Computed values

According to DFT (PBEsol), the (100) tetragonal Ga₂AlP₂As surface (I4̄m2) (d_slab = 3.9 Å) has an electron affinity of 3.74 eV.
According to DFT-LDA, the (100) surface of CaTa2O6 (P42/mnm) (9.8 Å film) has an electron affinity of 4.97 eV.
At the r2SCAN meta-GGA level, the (10-10) surface of wurtzite GaN (P63mc) (13.8 Å film) shows an electron affinity of 3.87 eV. Experimentally, it has an electron affinity of 4.06 eV ((10-10) face, scanning tunnelling spectroscopy in vacuum).
At the PBEsol+D3(BJ) level, a free-standing 2D crystal of trigonal InGaSeTe (P3m1) (number of layers: 3) (remark: doubtful) shows an electron affinity of 4.83 eV.
At the r2SCAN+rVV10 level, a sheet of SnGeSeTe (Pm) (3 layers) (remark: doubtful) shows an electron affinity of 3.36 eV.
According to PBEsol+D3, the (11-20) surface of CdZn2SSe2 (P3m1) (8.1 Å film) has an electron affinity of 3.72 eV.
At the HSE06@PBE level, the (010) orthorhombic TlGaAlP₃ surface (Imm2) (d_slab = 8.0 Å) shows an electron affinity of 3.78 eV.
At the r2SCAN meta-GGA level, the (010) surface of Al3InP2Sb2 (Cm) (8.4 Å film) shows an electron affinity of 4.05 eV.
At the revPBE+D3(BJ) level, a free-standing 2D crystal of monoclinic germanium phosphide (GeP) (C2/m) (number of layers: 2) (remark: doubtful: the k-mesh, or the interpolation on it, may be too coarse) shows an electron affinity of 4.30 eV.
According to HSEsol, the (100) surface of Ga2AlAs3 (I-4m2) (6.1 Å film) has an electron affinity of 4.71 eV.
At the AM05 level, the (001) surface of diamond cubic Si (Fd-3m) (9.6 Å film, hydrogen-capped) shows an electron affinity of 3.76 eV.
At the DFT (PBE) level, the (112̄0) rhombohedral Cd₂Zn₃Se₂Te₃ surface (R3m) (d_slab = 8.7 Å) shows an electron affinity of 3.97 eV.
According to DFT (PBEsol), the (100) surface of InScO3 (C2/m) (17.2 Å film) has an electron affinity of 4.12 eV.
At the DFT (PBEsol) level, the (100) tetragonal Tl₂AlInSe₄ surface (I4̄2m) (d_slab = 4.0 Å) shows an electron affinity of 4.47 eV.
At the DFT (PBEsol) level, the (010) orthorhombic GeSiO₄ surface (P2₁2₁2) (d_slab = 9.4 Å) shows an electron affinity of 4.28 eV.
At the DFT (PBE) level, the (010) surface of orthorhombic ZnSb (Pbca) (3.9 Å film) shows an electron affinity of 3.66 eV.